Calculated properties

r²SCAN+rVV10 gives the (110) surface of K3Ir4Sn4 (I-43m) (another cut) a surface energy γ of 1.0 J m-2. Our DFT code (LDA) predicts that tantalum in copper at −0.8 GPa and 560 °C (remark: positive pressure is hydrostatic tension) has a binding energy between a solute atom and a vacancy of 0.162 eV, a solute relaxation volume of 8.17 Å³, a frequency prefactor of 4.21 THz and a log base 10 of the solute diffusivity in square centimeters per second of -14.34. PBE predicts that Ca3SbO (Pm-3m) has a mass density of 3.84 g/cm3, an atomization energy per atom of 3.92 eV atom⁻¹ and a N(E$_{F}$) of 0.62 per eV per atom. DD-r²SCANH gives tetragonal H10 K2 Mg3 Na2 (I4/mmm) a theoretical bandgap of 5.8 eV. r²SCAN+rVV10 predicts that the (110) cubic C1 Pb1 Y3 surface (Pm$\bar{3}$m) has an E$_{vac}$ − E$_{F}$ of 2.8 eV. r2SCAN gives hexagonal B1 Na3 O3 (P6$_{3}$/m) an average volume per atom of 12 A^3/atom. When B1 Na3 O3 (P21/c) is measured, the volume is 12.18 Å³/atom (diffraction). r²SCAN+rVV10 predicts that orthorhombic Ag1 Ca2 Cl6 K1 (Pmmn) has a theoretical direct gap E$_{g}$^dir of 4.18 eV. HSE06 gives Tl4Al2O5 (C2) a theoretical bandgap of 2.2 eV. PBE predicts that NiO2 (P-3m1) has a theoretical bandgap of 1.1 eV. r²SCAN+rVV10 predicts that the (10$\bar{1}$4) Y$_{2}$C electride surface (R$\bar{3}$m) has a surface energy γ of 1.1 J m-2. r2SCAN predicts that the (100) cubic perovskite TlMgF$_{3}$ surface has a surface energy γ of 0.4 J m-2. r2SCAN predicts that the (010) monoclinic B3 Ir1 S3 surface (Cm) has a surface energy γ of 1.2 J m-2. r²SCAN+rVV10 gives B1 BaO a theoretical direct gap E$_{g}$^dir of 2.27 eV. Measurements on BaO (Fm-3m) find a smallest direct gap of 3.98 eV (NaCl type, single crystal, 2 K, direct gap at X point). HSE06 predicts that orthorhombic C7 Ge1 Si6 (Cmc2$_{1}$) has a theoretical bandgap of 3.0 eV. r2SCAN gives tetragonal F4 Li1 Sc1 (I4$_{1}$/a) a net magnetic moment μ of 0.0 μ_B/atom. r²SCAN+rVV10 predicts that LiAuO2 (I4122) has a formation energy per atom of -1.0 eV atom⁻¹. r2SCAN predicts that the (0001) surface of Li2WN2 (P63/mmc) has a valence band maximum below the vacuum level of 2.6 eV. r2SCAN gives the (100) tetragonal Li1 N2 Ta1 surface (I4$_{1}$/amd) a surface energy γ of 1.0 J m-2. PBE predicts that the (10-10) surface of TiS (P63/mmc) has a surface energy γ of 1.1 J m-2. r2SCAN gives CaNd2SnC (P4/mmm) a mass density of 5.87 g/cm3, an E$_{hull}$ (compound itself excluded from the hull) of 19 meV atom⁻¹ and a N(E$_{F}$) of 0.13 per eV per atom. VASP (PBEsol with hybrid band edges) gives Ge, doped with 10^20.28 cm⁻³ Ga and 10^20.5 cm⁻³ Sn, grown at 870 °C a log10 of the p-type carrier density in 1/cm³ of 20.28, an acceptor ionization energy E$_{A}$ of 0.00817 eV, a log₁₀(compensating charge density/cm⁻³) of 14.28, a log₁₀ of the solute saturation concentration in cm⁻³ of 20.65 and a supersaturation expressed as a chemical potential difference of -0.254 eV. r2SCAN gives cubic Cu1 Se1 (F$\bar{4}$3m) a net magnetic moment μ of 0.0 μ_B/atom. Our DFT code (r²SCAN) predicts that WS2, doped with 10^20.3 cm⁻³ Nb, grown at 1100 °C with anion share 0.85 (remark: an upper limit) has a log₁₀(compensating charge density/cm⁻³) of 12. band alignment (HSE06, as a correction to r²SCAN) gives the (010) orthorhombic F4 In1 Li1 surface (Pbcn) (against: InP) a HSE06 CBO vs. InP of 0.23 eV, an E$_{v}$(InP) − E$_{v}$ at the HSE06 level of 5.05 eV and a lower of the HSE06 electron and hole injection barriers from InP of 0.23 eV. PET-MAD, on structures that it relaxed and DFT didn't predicts that the (001) monoclinic As2 Pt1 Ru1 Zr2 surface (P2$_{1}$/m) (remark: on (001), nearest to Zr) has a dissociative adsorption energy of N$_{2}$ with fragments on neighboring sites, relaxed and evaluated with a machine-learned potential of -0.57 eV. r²SCAN+rVV10 predicts that orthorhombic Se3 Sn1 Sr2 (Imm2) has a formation energy per atom of -1.7 eV atom⁻¹. optB86b-vdW predicts that rhombohedral I2 Pt1 Te1 Y3 (R3m) has an average volume per atom of 30 A^3/atom. r2SCAN gives tetragonal In2 O10 Te2 Zn1 (P4$_{2}$/mnm) an electronic contribution to the dielectric constant from r2SCAN of 4.11. r²SCAN+rVV10 gives cubic Cr1 Mn1 (Pm$\bar{3}$m) a formation energy per atom of 0.0 eV atom⁻¹. r2SCAN gives orthorhombic P1 Pd8 (Pnma) a theoretical bandgap of 0.0 eV. r2SCAN predicts that the (11$\bar{2}$2) hexagonal Be2 Zr1 surface (P6/mmm) has an E$_{vac}$ − E$_{F}$ of 3.8 eV. r2SCAN predicts that monoclinic Ag1 Li1 O2 (C2/m) has an electronic contribution to the dielectric constant from r2SCAN of 7.31.